At the HSE06@PBE level, the (001) facet of sanmartinite (WZnO4) (film thickness 7.5 Å) shows a calculated band gap of 4.55 eV.
At the r2SCAN level, face-centered cubic Co shows a density of states within about 0.4 eV of the Fermi level of 0.724 states/eV per atom, a spin polarisation near the Fermi level of -66.37 % and a largest spin moment on one atom of 1.882 μB. In experiments on Co (cubic close-packed (fcc), nanocrystalline, Fm-3m), the ordered moment is 1.8 μB (film, 21.6 nm, for Co, 300 K, SQUID magnetometry).
At the PBE0@PBE level, the (111) facet of vacancy-ordered double perovskite PbCs2Cl6 (film thickness 12.5 Å) shows a calculated smallest direct gap of 3.409 eV.
According to PBEsol, neutral Sc_Mg in GaScMgO4 (R3m, #160) (28-atom supercell, referenced to the pure elements) has a formation energy of -0.41 eV.